Calculations on cubic CoSe<sub>2</sub> (Pa-3) with r²SCAN yield an enthalpy of formation of -0.3 eV per atom. In the lab, it shows a formation enthalpy of -92.5 kJ/mol (298.15 K, from cell measurements at 343 to 431 K, electrochemical cell).
Calculations on fct FePt with BLYP yield a v<sub>L</sub> of 4.36 km/s, a shear sound velocity of 2.25 km/s and a Debye temperature θ<sub>D</sub> of 304 K. In experiments on FePt (L1_0, P4/mmm), the Debye temperature is 340 K (correlated Debye model).
With evGW0, we obtain for rocksalt RbF (Fm-3m) (based on the r2SCAN crystal structure) a calculated smallest valence-to-conduction band separation at the same k-point of 10.52 eV. In experiments on it, the band gap is 10.3 eV (NaCl structure).
Calculations on Ba3ThSe7 (Imm2) with r²SCAN yield a calculated smallest valence-to-conduction band separation at the same k-point of 1.27 eV.
With vdW-DF-cx, we obtain for C14 GdRu<sub>2</sub> a cell parameter a of 5.212 Å and a lattice parameter c of 8.894 Å. As measured, it has a = 5.276, c = 8.904 Å (MgZn2 type (C14)).
Calculations on antiperovskite MgNi<sub>3</sub>C with RPBE yield a total magnetic moment per atom of 0.0 μ_B/atom.
With r2SCANh, we obtain for rocksalt YN (Fm-3m) an enthalpy of formation of -2.0 eV per atom. When YN (Fm-3m) is measured, the formation enthalpy is -299.2 kJ/mol, or -1.551 eV/atom (cubic, 298 K).
With BEEF-vdW, with its ensemble's spread, we obtain for FeSi-type MnSi an enthalpy of formation of -0.4 eV per atom. As measured, it has a formation enthalpy of -58.8 kJ/mol (298 K).
With B3LYP, we obtain for CaPtO<sub>3</sub> (Cmcm) a shear modulus of a randomly oriented polycrystal of 76.1 GPa, an effective isotropic Young modulus Y of 197 GPa, an effective isotropic Poisson ratio of 0.291, an elastic constant C<sub>11</sub> of 363 GPa, an elastic constant C<sub>12</sub> of 87.1 GPa and an elastic constant C<sub>13</sub> of 55.2 GPa.
With HSE06+D3, we obtain for wolframite-type MnMoO<sub>4</sub> (remark: D3 may have made this false) an electronic contribution to the dielectric constant of 5.45.
With rVV10, we obtain for Ca<sub>4</sub>GdO(BO<sub>3</sub>)<sub>3</sub> (Cm) an enthalpy of formation of -3.2 eV per atom.
With HSE06, corrected for spin-orbit coupling, we obtain for HgCr2S4 (Fd-3m) a calculated bandgap of 1.0 eV. In the lab, it shows an optical gap of 1.4 eV (spinel, 298 K).
Calculations on rutile FeF2 (P42/mnm) with r2SCAN+U, at 300 K with vibrations yield an average volume per atom of 12 Å³ per atom. When it is measured, the volume is 12.16 Å³/atom (diffraction).
Calculations on buetschliite (K<sub>2</sub>Ca(CO<sub>3</sub>)<sub>2</sub>) with r2SCANh yield an incompressibility of 53 GPa. Experiment gives it a bulk modulus of 46.9 GPa (single crystal, 295 K, single-crystal and powder synchrotron XRD in a diamond anvil cell).
Calculations on hcp Cd (P6<sub>3</sub>/mmc) with r²SCAN yield a cohesive energy E<sub>coh</sub> of 1.07 eV per atom. Experimentally, it has a cohesive energy of 1.16 eV per atom (sublimation energy).
Calculations on Cs<sub>2</sub>HgSn<sub>3</sub>Se<sub>8</sub> (P2<sub>1</sub>2<sub>1</sub>2<sub>1</sub>) (r2SCAN+rVV10 optimized structure) with G₀W₀@r2SCAN yield a calculated bandgap of 2.3 eV. Experimentally, it has a band gap of 1.96 eV (orthorhombic).
With AM05, we obtain for MnV<sub>2</sub>O<sub>4</sub> (Fd-3m) an incompressibility of 169 GPa.
Calculations on Cs3Sb2I9 (P-3m1) with PBE0 yield a cell parameter a of 8.617 Å and a lattice parameter c of 10.557 Å. In the lab, it shows a = 8.42, c = 10.386 Å.
Calculations on Bi<sub>2</sub>Ge<sub>3</sub>O<sub>9</sub> (P6<sub>3</sub>/m) with HSEsol yield a calculated bandgap of 4.6 eV.
Calculations on ZrSiS (P4/nmm) with r2SCANh yield an elastic constant C<sub>33</sub> of 224 GPa, an elastic constant C<sub>44</sub> of 94.3 GPa and an elastic constant C<sub>66</sub> of 133 GPa.
Calculations on rocksalt PbSe with LDA yield a cell parameter a of 6.038 Å. As measured, PbSe (Fm-3m) has a = 6.14 Å (powder, X-ray diffraction).
With rVV10, we obtain for stibnite Sb<sub>2</sub>S<sub>3</sub> a cell parameter a of 11.500 Å, a b-axis lattice constant of 3.928 Å and a lattice parameter c of 11.280 Å. Measurements on it find a = 11.292, b = 3.828, c = 11.205 Å (128 K, diffraction, on the paper's own axes).
Calculations on chalcopyrite CuGaS<sub>2</sub> with HSE06 yield a shear modulus of a randomly oriented polycrystal of 37.6 GPa, an effective isotropic Young modulus Y of 97.3 GPa, an effective isotropic Poisson ratio of 0.295, an elastic constant C<sub>11</sub> of 109 GPa, an elastic constant C<sub>12</sub> of 61.9 GPa and an elastic constant C<sub>13</sub> of 64.7 GPa.
Calculations on rocksalt TaC with AM05 yield a cell parameter a of 4.433 Å. Experiment gives TaC (Fm-3m) a = 4.441 Å (fcc, 298 K).